When vanadium on the Te site in Sc₂MnTeO₈ (space group Cmmm) (1/4 substitution) is calculated with r2SCAN meta-GGA, the substitution energy is -2.47 eV. When Ta₉As₂Te₁₆ (space group P1) (long dopant–dopant distance) is calculated with rev-vdW-DF2 (remark: doubtful: it includes the strain energy of another functional's geometry), the E_int of the pair (< 0 for attraction) is 0.072 eV. When a slab model of the (010) surface of Fe₅Ni (approximately 15 Å thick, {110} in cubic notation) is calculated with HSE06 hybrid DFT (remark: not the ground state; doubtful: the result may owe much to the strain of another method's geometry), the vacuum work function is 3.75 eV. When a (001)-oriented Mg₄In₃Ga₂ surface (space group C2/m) (8.9 Å thick layer) is calculated with r2SCAN meta-GGA, the vacuum work function is 4.32 eV. We ran DFT (PBEsol) on a (100)-oriented ordered Mg₀.₄Zn₀.₆S surface (space group Imm2) (3.9 Å thick layer) and found that its specific surface energy is 0.47 J/m^2. We ran DFT-LDA on Pd3Cu4 (space group R-3) (remark: doubtful) and found that its near-Fermi-level density of states (DOS, window half-width ≈ 0.4 eV) is 0.600 states/eV per atom. Experiment gives Sn3O4 (P21/c) a band gap of 2.61 eV (nanostructure, diffuse reflectance). We ran HISS on Sn₃O₄ (tritin tetroxide) (space group P2₁/c) and found that its theoretical largest Eg near the Fermi energy is 2.754 eV and its theoretical energy separation between the highest filled and lowest empty states is 2.754 eV. We ran r2SCAN meta-GGA on ordered Pb₄CdTe₁.₅S₀.₅Se₃ (space group Pm) (remark: doubtful: it includes the strain energy of another functional's geometry) and found that its mixing energy relative to Pb₄CdS₂Se₃ and Pb₄CdTe₂Se₃ in the R3m structure is 5.159 meV atom⁻¹. When the (110) surface of Pd4AuZn5 (space group P4/mmm) (8.1 Å film) is calculated with optB88-vdW, the vacuum work function is 4.86 eV. In the lab, BaTiO3 (P4mm) shows a band gap of 3.3 eV (n-type). We ran HISS on a (001)-oriented surface of BaTiO₃ (BTO) (space group C2/c) (11.9 Å thick layer) and found that its theoretical band gap Eg is 6.04 eV. When a (010)-oriented HfZr₂MoC₄ surface (space group C2/m) (8.1 Å thick layer) is calculated with HSE06 hybrid DFT (remark: doubtful: it includes the strain energy of another functional's geometry), the specific surface energy is 3.11 J/m^2. We ran DFT-LDA on TaVFe₄ (space group F-43m) (remark: doubtful: the result may owe much to the strain of another method's geometry) and found that its largest atomic spin magnetic moment is 1.170 μ_B. We ran r2SCAN+SOC on Ca2AgGaN (space group P21/m) and found that its theoretical band gap Eg is 0.00 eV. When Zn on the Al site (Zn_Al) in BaSrPdAl (space group R3m) (1/7 substitution) is calculated with r2SCAN+rVV10, the near-Fermi-level density of states (DOS, window half-width ≈ 0.4 eV) is 0.841 states/eV per atom. When Ti₅CrN₆ (space group C2/m) is calculated with PET-OMat-S (machine-learned potential) (remark: not the ground state), the bulk modulus B0 is 262 GPa. We ran r2SCAN meta-GGA on Sr2Rh (space group Fm-3m) and found that its a-axis lattice constant is 7.286 Å, its calculated density is 4.777 g/cm^3, its average nearest-neighbour interatomic distance is 3.155 Å and its shortest nearest-neighbor distance is 3.155 Å. When BaB₆ (barium hexaboride) (space group Pm-3m) is calculated with r2SCAN meta-GGA, the theoretical energy separation between the highest filled and lowest empty states is 0.020 eV. We ran HSE06 hybrid DFT on B on the C site (B_C) in La₆In₂CO (space group Fm-3m) (1/4 substitution) and found that its near-Fermi-level density of states (DOS, window half-width ≈ 0.4 eV) is 0.408 states/eV per atom. When a slab model of the (110) surface of Ti₃W₂Zn (≈9 Å thick, Ti → V substitution at the outermost Ti sites) is calculated with r2SCAN meta-GGA (remark: doubtful), the theoretical band gap Eg is 0.00 eV. We ran mBEEF on a 2D form of ordered Zr₀.₅Ti₀.₅Se₂ (space group C2/m) (thickness 1 layer) and found that its theoretical band gap Eg is 0.28 eV. When Rh₄Cu₅ (space group I4/mmm) is calculated with r2SCAN meta-GGA, the cell volume per atom is 12.7 Å³/atom. We ran PBEsol+DMFT on AgRhGeS4 (space group Imma) and found that its largest persistent d-electron local moment in the paramagnet is 0.009 μ_B and its highest instantaneous on-site magnetic moment of the d electrons is 1.191 μ_B. We ran rVV10 on a neutral Se vacancy (V_Se) (site 1 of 3) in ordered MoSSe₀.₇₅Te₀.₂₅ (space group Cm) (calculated in a cell of 24 atoms) and found that its theoretical energy separation between the highest filled and lowest empty states is 0.000 eV. When a (10-10) film of VMoSi (about 12 Å thick (on the ordered crystal's own axes), with Zr for the outermost V) is calculated with HSE12, the theoretical band gap Eg is 0.00 eV. We ran r2SCAN+D3(BJ)-ATM on a neutral C vacancy (V_C) (site 2 of 3) in Hf₃Ta₂C₅ (space group C2/m) (30-site supercell, all Δμ = 0 relative to the elemental phases) and found that its energy of formation is 1.15 eV. When a (10-10)-oriented CrNi₅ surface (space group P-62m) (3.7 Å thick layer) is calculated with DFT (PBEsol), the vacuum work function is 4.69 eV. As measured, undoped CuAlS2 (I-42d) has a band gap of 3.45 eV. When Bi on the Cu site (Bi_Cu) in chalcopyrite copper aluminum sulfide (space group I-42d) (1/8 substitution) is calculated with HSE06 hybrid DFT, the theoretical largest Eg near the Fermi energy is 1.362 eV and the theoretical energy separation between the highest filled and lowest empty states is 1.362 eV. We ran MS-PBEl on P on the C site (P_C) in Hf₄ZrC₄ (space group I4/m) (1/16 substitution) (remark: doubtful: it includes the strain energy of another functional's geometry) and found that its substitution energy is 0.50 eV. When a neutral Pd vacancy (V_Pd) (4-fold site) in La₂Pd₃AgP₄ (space group P-4m2) (calculated in a cell of 40 atoms) is calculated with optB86b-vdW, the near-Fermi-level density of states (DOS, window half-width ≈ 0.4 eV) is 0.345 states/eV per atom. We ran rVV10 on neutral H in an interstitial position (Hᵢ) in Ge₅Te₆ (space group C2/m) (calculated in a cell of 33 atoms) and found that its near-Fermi-level density of states (DOS, window half-width ≈ 0.4 eV) is 0.435 states/eV per atom. We ran HSE06 hybrid DFT on S substituting for Cl (next to 1 Mg and 2 Mn) in a sheet of Mg2MnCl6 (1 in 18) and found that its electron affinity (EA) is 6.20 eV. We ran DFT-LDA on a (110)-oriented InGa₂Sb₃ surface (space group Cmc2₁) (8.6 Å thick layer) and found that its theoretical band gap Eg is 0.93 eV.